Calculated properties

crystal & symmetry & case & functional & remark & result & experimental value \\
\hline
tetragonal In$_{4}$Au$_{2}$Sb & No. 107 & - & LDA & - & average DOS within approximately ±0.2 eV of the Fermi level 0.394 states/eV per atom & - \\
tetragonal Zn$_{2}$Ru$_{4}$HfGe & No. 123 & - & r2SCAN & - & average volume per atom 14 Å3/atom & - \\
hexagonal calcium selenide & No. 194 & - & HSE06 & - & calculated smallest valence-to-conduction band gap at the same k-point 3.555 eV & CaSe (Fm-3m): smallest direct gap 4.9 eV \\
tetragonal RuMnLuGe$_{2}$ & No. 119 & - & PBEsol & - & average volume per atom 16 Å3/atom & - \\
monoclinic HgPbBaO$_{2}$Br$_{2}$ & No. 8 & - & r2SCAN & - & conduction-band effective mass 0.79 m_0 & - \\
trigonal V$_{3}$Se$_{2}$Te$_{4}$ & No. 156 & - & PBEsol+DMFT & - & highest long-lived on-site d-electron moment in the paramagnetic (PM) phase 0.769 Bohr magnetons; maximum instantaneous local moment of a d shell 1.989 Bohr magnetons; quasiparticle mass enhancement 1.746 & - \\
tetragonal Cu$_{2}$Pt$_{3}$Fe & No. 123 & - & HSE06 & - & frequency of the lowest Γ-point optical mode (negative values denote imaginary frequencies) 86.67 1/cm & - \\
SrMnSeO6 & P312 & on the lattice of SrMnSO6 & ωB97X & - & maximum site-projected spin moment 2.803 Bohr magnetons & - \\
monoclinic InB$_{3}$P$_{3}$As & No. 8 & under 6 GPa & PBEsol & - & average DOS within approximately ±0.2 eV of the Fermi level 0.083 states/eV per atom & - \\
rhombohedral Ge$_{4}$SSe$_{2}$Te & No. 160 & - & r2SCAN & - & average volume per atom 24 Å3/atom & - \\
trigonal Hg$_{3}$Cd$_{3}$S$_{2}$Te$_{4}$ & No. 156 & - & PBEsol & - & elastic modulus C$_{44}$ 11.58 GPa; Hill-averaged Poisson ratio 0.363; polycrystalline longitudinal sound velocity 3.077 km/s; transverse wave speed c$_{T}$ in a polycrystalline solid 1.427 km/s; Debye characteristic temperature from elastic data 151.9 K & - \\
cubic silver tetracyanoborate & No. 215 & under biaxial strain of +1.6% in the (001) plane, other dimensions fixed & PBEsol & - & photon energy at which the absorption coefficient reaches 10 μm⁻¹ 4.222 eV; spectral reflectance at 589 nm 7.565 %; refractive index at 589 nm 1.759; optical extinction coefficient at a wavelength of 589 nm 0.000; refractive index at 193 nm 2.123; optical extinction coefficient at a wavelength of 193 nm 0.108 & - \\
cubic RuLa$_{3}$Mg & No. 221 & - & PBEsol & - & average volume per atom 32 Å3/atom & - \\
trigonal Ta$_{2}$PtS$_{2}$Se$_{4}$ & No. 156 & cell parameters taken from HfTa$_{2}$S$_{2}$Se$_{4}$ & r2SCAN+D3(BJ) & - & average DOS within approximately ±0.2 eV of the Fermi level 0.721 states/eV per atom & - \\
triclinic AlS$_{2}$ & No. 2 & - & r2SCAN+D3(BJ) & - & average volume per atom 22 Å3/atom & - \\
YAl2Ga6 & P6/mmm & - & r2SCAN-L & - & formation energy 0.0 eV atom⁻¹ & - \\
NiAs-type MgSe & P63/mmc & - & HSE06 & - & calculated smallest valence-to-conduction band gap at the same k-point 3.440 eV & MgSe (zinc blende, F-43m): band gap 4.05 eV (300 K) \\
orthorhombic carbon disulfide & No. 60 & under 6 GPa & SG4 & - & conduction-band effective mass 0.76 m_0 & - \\
MgC2 & P42/mnm & +1.5% biaxial strain in the (100) plane & HSE06 & - & conduction-band effective mass 0.42 m_0 & - \\
MgSc2N & P63/mmc & +1.5% biaxial strain in the (0001) plane & MS1 & - & average DOS within approximately ±0.2 eV of the Fermi level 0.904 states/eV per atom & - \\
Ga4Al3As7 & C2 & C2 order with 62% unlike pairs & SevenNet-0+D3(BJ) (machine-learned potential) & - & G$_{Hill}$ 29.84 GPa; Hill-averaged Young's modulus 78.16 GPa; Hill-averaged Poisson ratio 0.310; H$_{V}$ (empirical estimate) 4.506 GPa; polycrystalline longitudinal sound velocity 4.854 km/s; transverse wave speed c$_{T}$ in a polycrystalline solid 2.549 km/s & - \\
orthorhombic Zn$_{2}$SrO$_{3}$ & No. 71 & - & MGGAC & - & calculated smallest valence-to-conduction band gap at the same k-point 2.722 eV & - \\
trigonal Nb$_{2}$LiNaTe$_{4}$ & No. 164 & cell parameters taken from NaLiNb$_{2}$Se$_{4}$ & PBEsol & - & elastic modulus C$_{33}$ 191.9 GPa; elastic modulus C$_{44}$ 96.07 GPa; Hill-averaged Poisson ratio 0.292; polycrystalline longitudinal sound velocity 5.298 km/s; transverse wave speed c$_{T}$ in a polycrystalline solid 2.870 km/s; Debye characteristic temperature from elastic data 358.6 K & - \\
rhombohedral VMn$_{2}$CoO$_{6}$ & No. 146 & - & PBEsol & doubtful & ρ 5.618 g/cm3; mean nearest-neighbour (NN) spacing 1.883 Å; lattice parameter a 4.836 Å; length of lattice vector c 13.82 Å; V-site bond length averaged over the 6 nearest neighbours 1.930 Å & - \\
tetragonal Au$_{7}$Ru & No. 139 & - & HSE06 & - & calculated energy gap 0.0 eV & - \\
rhombohedral Al$_{3}$RhMg$_{2}$ & No. 166 & under 20 GPa & r2SCAN+SOC & - & average volume per atom 14 Å3/atom & - \\
NiAl2 & C2/m & - & r2SCAN & - & lattice parameter a 13.34 Å; b-axis lattice constant 2.779 Å; length of lattice vector c 4.460 Å; ρ 4.707 g/cm3; mean nearest-neighbour (NN) spacing 2.477 Å; β angle of the conventional unit cell 106.0 ° & - \\
cubic BiHgSrNa & No. 216 & under biaxial strain of -4.5% in the (001) plane, other dimensions fixed & HSE06 & - & calculated smallest valence-to-conduction band gap at the same k-point 0.550 eV; strain energy per atom 30.82 meV per atom; mean biaxial stress (tension positive) -3.756 GPa & - \\
orthorhombic Y$_{8}$C$_{2}$BiAs$_{3}$ & No. 38 & cell parameters taken from Y$_{8}$C$_{2}$BiSb$_{3}$ & PBEsol & - & calculated energy gap 0.0 eV & - \\
orthorhombic In$_{2}$Te & No. 42 & - & PET-MAD-S 1.6 (machine-learned potential) & - & average volume per atom 33 Å3/atom & - \\
AgCu2I4 & P-42m & +1% biaxial strain in the (110) plane & vdW-DF3-opt2 & - & average DOS within approximately ±0.2 eV of the Fermi level 0.783 states/eV per atom & - \\
Pb7S3Se3Te & R3m & +2% biaxial strain in the (0001) plane & PBEsol & - & strain energy per atom 4.978 meV per atom; mean biaxial stress (tension positive) 1.433 GPa & - \\